Calculated properties

We ran DFT-PBE on tetragonal Br2ClCsSc [P4/mmm, no. 123] ((110) in-plane biaxial strain of +2.25%) and found that its computed Eg is 0.0 eV. When orthorhombic AlO8ScTa2 [Imm2, no. 44] is calculated with hybrid DFT (HSE06), the computed Eg is 4.3 eV. When orthorhombic As2NbTa [Imm2, no. 44] ((001) in-plane biaxial strain of +1%) is calculated with rSCAN, the computed Eg is 0.0 eV. We ran r²SCAN+rVV10 on Sr2ZrTaO6 [P4/mmm] (on the lattice of Ba2ZrTaO6) and found that its computed Eg is 0.0 eV. We ran HSE06@PBE on orthorhombic AlAs3GaIn [Imm2, no. 44] and found that its computed Eg is 1.2 eV. When tetragonal Al2Ir [P4/mmm, no. 123] is calculated with WC, the computed Eg is 0.0 eV. When CsKNO8Br [I-4m2] (on the lattice of CsKNO8I) is calculated with DFT-PBE, the computed Eg is 0.0 eV. We ran DFT (r2SCAN) on rhombohedral Mn2SSe [R-3m, no. 166] and found that its computed Eg is 1.2 eV. We ran GFN1-xTB (tight binding) on trigonal SSeW [P-3m1, no. 164] and found that its computed Eg is 1.5 eV. In experiments on SSeW (P3m1), the optical gap is 1.89 eV (film, 1 layer, 4 K, reflectance contrast and photoluminescence). When monoclinic BiSbTe3 [P2/m, no. 10] is calculated with hybrid DFT (HSE06), the computed Eg is 0.3 eV. When orthorhombic O4SiSn [Cmmm, no. 65] ((001) in-plane biaxial strain of -2%) is calculated with PBEsol+D3(BJ), the computed Eg is 2.4 eV. We ran hybrid DFT (HSE06) on tetragonal Cu5O8Zn3 [P4mm, no. 99] and found that its computed Eg is 0.0 eV. When TaNbRu6 [P4/mmm] (-1.6% biaxial strain in the (001) plane) is calculated with DFT (LDA), the computed Eg is 0.0 eV. When trigonal N4Nb3Ru [P3m1, no. 156] is calculated with DFT (r2SCAN), the computed Eg is 0.0 eV. We ran MS2 on monoclinic AsGa2P [C2, no. 5] (same cell size and shape as In2PAs) and found that its computed Eg is 0.0 eV. Experimentally, unstrained AsGa2P (alloy, F-43m) has a band gap of 2.0 eV (300 K). When tetragonal O9SeW2 [P4/mmm, no. 123] is calculated with DFT-PBEsol, the computed Eg is 0.0 eV. We ran DFT (LDA) on trigonal CoFeMn [P3m1, no. 156] and found that its computed Eg is 0.0 eV. We ran HSE06@PBE on ferroelectric lithium tantalate [R3c, no. 161] (+1.5% uniaxial deformation along [11-20]) and found that its computed Eg is 5.6 eV. When unstrained LiTaO3 (R3c) is measured, the band gap is 4.7 eV. When rhombohedral Al2BaO6Zr [R32, no. 155] is calculated with hybrid DFT (HSE06), the computed Eg is 4.6 eV. When monoclinic Fe2MnNi3 [C2/m, no. 12] ((100) in-plane biaxial strain of -1%) is calculated with BLYP, the computed Eg is 0.0 eV. When InGaN2 [Pmn21] (+1% biaxial strain in the (001) plane) is calculated with PBE0@PBE, the computed Eg is 1.9 eV. Experimentally, In0.5Ga0.5N (alloy, wurtzite, P63mc) has a band gap of 1.75 eV (film, 295 K, optical absorption). We ran DFT-PBE on trigonal Al5InSb6 [P31m, no. 157] ((0001) in-plane biaxial strain of -2%) and found that its computed Eg is 0.9 eV. We ran hybrid DFT (HSE06) on cubic Si3Sn5 [P-43m, no. 215] and found that its computed Eg is 0.3 eV. When monoclinic MgO3Zn2 [Cm, no. 8] is calculated with PBE0@PBE, the computed Eg is 3.9 eV. When MgO3Zn2 (alloy, P63mc) is measured, the band gap is 3.99 eV (film, optical transmission). When monoclinic Ge2SeTe [Cm, no. 8] is calculated with HSE06@PBE, the computed Eg is 0.8 eV. We ran TPSS on CoVSe4 [Cmmm] (on the lattice of CoVS4) and found that its computed Eg is 0.0 eV. When rhombohedral C2HfW [R-3m, no. 166] is calculated with revTPSS, the computed Eg is 0.0 eV. When hexagonal Ge3HfSrZn6 [P-6, no. 174] is calculated with BLYP, the computed Eg is 0.0 eV. We ran DFT-PBEsol on monoclinic Ge5Si4Sn [Cm, no. 8] (-3% uniaxial deformation along [001]) (remark: doubtful: the gap is so narrow that the bands may be crossed or inverted) and found that its computed Eg is 0.1 eV. We ran DFT (r2SCAN) on orthorhombic AsPd2 [Cmc21, no. 36] and found that its computed Eg is 0.0 eV. In the lab, AsPd2 (phase not stated) shows a band gap of 0 eV (a metal, no gap). We ran PBEsol0 on orthorhombic Ba3In2O3Se3 [Imm2, no. 44] (same cell size and shape as Ba3In2O3S3) and found that its computed Eg is 2.0 eV. When a free-standing 2D crystal of BiGa2SbTe6 (biaxially strained in plane by +3%) is calculated with DFT (LDA), the computed Eg is 0.4 eV.